[DFT-PBE] trigonal PtSeTe (P3m1): E_f = -0.4 eV/atom
[DFT-PBE] trigonal TiMoN2(10-10) surface (P-3m1), 7.4 Å film: density of states N(E) averaged over approximately EF ± 0.2 eV = 0.595 states/eV per atom
[DFT-PBEsol] rock-salt stannous selenide(0 0 1) surface (Fm-3m), 14.9 Å film: electron affinity (EA) = 4.0 eV; vs lab value: SnSe (orthorhombic (GeS-type, Pnma)): electron affinity = 4.03 eV ((100) face, photoemission plus optical absorption)
[DFT-r2SCAN] monoclinic AgCu2Sn(0 1 0) surface (P2_1/m), 4.3 Å film: WF = 4.6 eV
[GFN1-xTB (tight binding)] ordered Zr0.5Ti0.5Se2, Al_{Ti} center in a sheet, under +0.5% of biaxial strain in its plane, 25% Al: density of states N(E) averaged over approximately EF ± 0.4 eV = 0.854 states/eV per atom
[DFT (LDA)] Ni3In2Sb2 (Cm), (010) surface, 10.2 Å film (remark: doubtful: it includes the strain energy of another functional's geometry): surface formation energy = 1.3 J/m2
[PBE0@PBE] β-TaNO (P2_1/c): theoretical direct band gap = 4.175 eV; vs lab value: smallest direct gap = 2.67 eV (powder, optical)
[DFT-PBE] orthorhombic TiAl2 (Cmmm): density of states N(E) averaged over approximately EF ± 0.4 eV = 0.484 states/eV per atom